DFT results

r2SCAN gives DyCo2Si2 [I4/mmm] a volume of 14.4 Å³/atom. Experimentally, it has a volume of 15.10 Å³/atom (diffraction).
r2SCAN gives AlGaCu2Pd2Ti2 [P-4m2, #115] a volume of 14.2 Å³/atom.
r2SCAN gives RhSrSi2 [R-3m, #166] a volume of 20.1 Å³/atom.
r2SCAN gives IrHfBa2O6 [R-3m, #166] a volume of 14.5 Å³/atom.
r2SCAN gives Zn2ZrSc2 [P4/mbm, #127] a volume of 19.9 Å³/atom.
r2SCAN+rVV10 gives C15H12AgN3O3S [P-1, #2] a volume of 10.1 Å³/atom.
r2SCAN gives Fe3Si [I4/mmm] a volume of 11.6 Å³/atom. Experiment gives Fe3Si (Fm-3m) a volume of 11.34 Å³/atom (diffraction).
r2SCAN gives Pd8MgY3 [R3m, #160] a volume of 18.3 Å³/atom.
r2SCAN predicts that ZnK2Si4O10 [P2_12_12_1, #19] has a volume of 14.7 Å³/atom. In the lab, it shows a volume of 14.70 Å³/atom (diffraction).
r2SCAN gives Al3Cr4Sc2C3 [C2/c, #15] a volume of 12.7 Å³/atom.
r2SCAN gives Zr5Y [P-62m, #189] a volume of 24.7 Å³/atom.
r2SCAN+U predicts that Mn8O10Cl3 [P1, #1] has a volume of 13.5 Å³/atom. As measured, Mn8O10Cl3 (I4/mmm) has a volume of 13.38 Å³/atom (diffraction).
r2SCAN predicts that Co8Ge2B3 [Pmmn, #59] has a volume of 9.8 Å³/atom.
r2SCAN predicts that CoHoSi2 [Cmcm, #63] has a volume of 15.8 Å³/atom. In the lab, CoHoSi2 (Cmcm) shows a volume of 15.36 Å³/atom (diffraction).
r2SCAN predicts that AlPd2Ti2Sb [I-42d, #122] has a volume of 18.7 Å³/atom.
r2SCAN+rVV10 predicts that Na2AsTe2 [P2_12_12_1, #19] has a volume of 29.3 Å³/atom. Experimentally, it has a volume of 29.92 Å³/atom (diffraction).